LDA gives Co$_3$IrSi$_8$ (C2/m) a calculated band gap of 0.00 eV.
PBEsol gives CaMg$_2$Bi$_2$ (P$\bar{3}$m1) a calculated band gap of 0.50 eV.
When unstrained SiO2 (amorphous) is measured, the band gap is 8.9 eV (approximate). HSE06@PBE predicts that silica (I4/mmm) ([100] axis strained uniaxially by -1%) has a calculated band gap of 7.19 eV.
PBE0@PBE predicts that perovskite cesium calcium fluoride has a calculated band gap of 10.06 eV.
PBE0 predicts that Ti$_2$SnO$_6$ (C2) ((001) in-plane biaxial strain of +2%) has a calculated band gap of 6.06 eV.
HSEsol predicts that ordered In$_{0.5}$Al$_{0.5}$As$_{0.5}$Sb$_{0.5}$ (P3m1) (lattice fixed to that of GaAlAsSb) has a calculated band gap of 1.02 eV.
LAK predicts that CsInSeTe (Pmm2) (lattice fixed to that of CsBiSeTe) has a calculated band gap of 0.34 eV.
r2SCAN+SOC predicts that PtPdSi (P$\bar{6}$2m) ((0001) in-plane biaxial strain of -0.5%) has a calculated band gap of 0.00 eV.
rev-vdW-DF2 gives Si3CSn2 (P3m1) (+4.5% biaxial strain in the (0001) plane) a calculated band gap of 0.00 eV.
PBEsol gives In$_3$O$_4$Br (P4/mmm) a calculated band gap of 0.00 eV.
When SnO2 (Pbcn) is measured, the band gap is 3.74 eV (film, optical transmission). r²SCAN predicts that tin dioxide (Pbcn) (lattice fixed to that of PbO$_2$) has a calculated band gap of 0.34 eV.
In experiments on Mg0.5Zn0.5O (alloy), the band gap is 4.5 eV (film). GW (G₀W₀@LDA) predicts that MgZnO2 (P3m1) has a calculated band gap of 3.70 eV.
HSE06@PBE gives HfSnO$_4$ (Cmmm) (shear strain of +4.5% between the [010] and [001] directions) a calculated band gap of 4.17 eV.
HSE06 gives Y2ScGaN4 (R-3m) (-4.5% uniaxial strain along [1-100]) a calculated band gap of 1.51 eV.
PBE+D3(BJ) gives TaSnS4 (P2/m) (on the lattice of TaPtS4) a calculated band gap of 0.00 eV.
PBE gives MgZnGe2O6 (R3) a calculated band gap of 2.97 eV.